Computed values

When B3InN2As2 in P3m1 is calculated with PBEsol, the theoretical density is 5.515 g/cc, the mean NN distance is 1.783 Å, the a-axis length is 3.229 Å, the c-axis length is 10.84 Å and the average of the 3 shortest interatomic distances from the In site is 2.105 Å.

We ran LDA on Pd₄Au₃Ag₂Sn₃ in P-3m1, trigonal (remark: doubtful: it includes the strain energy of another functional's geometry) and found that its formation energy per atom is -0.27 eV atom⁻¹.

We ran PBEsol on GeSi₃C₄ in P3m1, trigonal and found that its orientationally averaged effective hole mass (harmonic average) is 0.598 mₑ.

When rutile SnO₂ (+0.5% biaxial strain parallel to (001)) is calculated with rigid-ion Morse (force field), the softest optical mode frequency at q = 0 (negative if unstable) is 170.8 1/cm.

We ran PBE on hexagonal GaP (+1.2% strain applied along the [11-20] axis) and found that its average lateral strain is -0.247 %.

When zinc-blende InP in F-43m is calculated with PBEsol, the conduction-band effective mass is 0.05 mₑ. In the lab, it shows an electron mass of 0.077 m_e (at Γ).

We ran PBE on Bi in P4/nmm and found that its DOS near E_F (about ±0.4 eV) is 0.564 states/eV per atom.

We ran MACE-MPA-0 (machine-learned potential) on Ge₂HfSiO₆ in P4/mmm, tetragonal (remark: without LO-TO splitting) and found that its highest Γ-point phonon frequency is 963 1/cm.

We ran LDA on FeNi2 in I4/mmm and found that its DOS near E_F (about ±0.2 eV) is 1.002 states/eV per atom, its average Fermi velocity is 3.100 10⁵ m/s, its spin polarization near E_F is -30.78 %, its largest local spin magnetic moment μ_spin is 2.286 μ_B and its ΔE (vs. Cmmm phase) is 6.58 meV/atom.

When WP in P-6m2, hexagonal is calculated with LDA (remark: doubtful: it includes the strain energy of another functional's geometry), the formation energy per atom is -0.51 eV atom⁻¹.

When SrNbNi₂Ga₂ in Imm2, orthorhombic (at 0.5 GPa) is calculated with PBE, the average volume per atom is 18.3 Å3/atom.

When HfSnO4 in Cmmm (-1% uniaxial strain along [010]) is calculated with PET-MAD-S 1.6 (machine-learned potential) (remark: without LO-TO splitting), the highest Γ-point phonon frequency is 790 1/cm.

We ran MS2 on LaPt₂GePb in Pmm2, orthorhombic (remark: doubtful: it includes the strain energy of another functional's geometry) and found that its formation energy per atom is -0.76 eV atom⁻¹.

When zinc-blende AlAs in F-43m (+1.5% biaxial strain in the (001) plane) is calculated with GFN1-xTB (tight binding), the average volume per atom is 21.9 Å3/atom. As measured, unstrained AlAs (F-43m) has a volume of 22.67 Å³/atom (diffraction).

When CdMgGa₄O₈ in F-43m, cubic is calculated with PBEsol (remark: doubtful), the orientationally averaged effective hole mass (harmonic average) is 3.443 mₑ.

We ran HSE06@PBE on hexagonal diamond (C) (-2% biaxial strain parallel to (0001)) and found that its calculated direct band gap is 6.222 eV. In the lab, unstrained C (diamond, Fd-3m) shows a smallest direct gap of 7.3 eV (Γ25'v to Γ15c).

We ran PBE on GeSi₂O₆ in C2, monoclinic (+2% biaxial strain parallel to (001)) and found that its conduction-band effective mass is 0.57 mₑ.

We ran rev-vdW-DF2 on B2NP in P-6m2 and found that its average volume per atom is 12.3 Å3/atom.

We ran PBE on PdCu5Sn2 in Pmm2 and found that its formation energy per atom is -0.10 eV atom⁻¹.

When W₃MoSi₈ in C2/m, monoclinic (+0.75% strain applied along the [010] axis) is calculated with PBEsol, the largest Si–ligand distance in the first coordination shell is 2.632 Å and the average lateral strain is -0.141 %.

We ran PBE on TaWC₂ in R-3m, rhombohedral (+1.2% strain applied along the [0001] axis) and found that its average volume per atom is 10.9 Å3/atom.

We ran PBEsol on L1₁-ordered PtCu (-0.5% biaxial strain parallel to (0001)) and found that its average volume per atom is 13.4 Å3/atom.

We ran PBEsol on ScGa₃N₄ in Pm-3m, cubic (+1% biaxial strain parallel to (110)) and found that its theoretical density is 6.347 g/cc, its mean NN distance is 2.159 Å, its minimum first-shell distance around Sc is 2.159 Å, its largest Sc–ligand distance in the first coordination shell is 2.175 Å and its strain along the (110) plane normal is -0.502 %.

When CsCl-type CsBr (+2.4% biaxial strain parallel to (110)) is calculated with PBEsol, the elastic strain energy is 3.618 meV/atom and the average of the two in-plane principal stresses (tension taken as positive) is 0.619 GPa.

When Ti₄RhAl₇ in Pmmm, orthorhombic is calculated with PBE, the average volume per atom is 15.7 Å3/atom.

We ran GFN1-xTB (tight binding) on PbSi₃C₂Ge₂ in Pmm2, orthorhombic and found that its average volume per atom is 18.8 Å3/atom.

We ran PBEsol on Zn₆S₂Se₃Te in P3m1, trigonal ([0001]–[1-100] shear strain: +1.5%) (remark: doubtful: the gap is so narrow that the bands may be inverted) and found that its orientationally averaged effective hole mass (harmonic average) is 0.271 mₑ.

When HfZrO₄ in P-4m2, tetragonal (+1.2% biaxial strain parallel to (100)) is calculated with PBE, the c-axis length is 5.326 Å, the theoretical density is 7.987 g/cc, the mean NN distance is 2.063 Å, the minimum first-shell distance around Hf is 2.053 Å, the largest Hf–ligand distance in the first coordination shell is 2.071 Å and the strain along the (100) plane normal is -0.939 %.

We ran PET-OMAD-S+D3(BJ) (machine-learned potential) on Al₄SbAs₃ in P-43m, cubic ((001) plane strained biaxially by +1.5%, remaining dimensions unchanged) and found that its elastic strain energy is 4.790 meV/atom and its average of the two in-plane principal stresses (tension taken as positive) is 2.091 GPa.

We ran r²SCAN on rock-salt SiC in Fm-3m (+1.2% uniaxial strain along [111]) and found that its DOS near E_F (about ±0.2 eV) is 0.147 states/eV per atom.

We ran PBEsol on ThSbTe in P4/nmm (+1% biaxial strain in the (100) plane) and found that its elastic strain energy is 1.397 meV/atom and its average of the two in-plane principal stresses (tension taken as positive) is 0.853 GPa.

When H₄CoO₂BrCl in Cm, monoclinic (opposite spins on successive (110) layers) is calculated with LDA+U, the calculated VBM–CBM gap is 2.24 eV.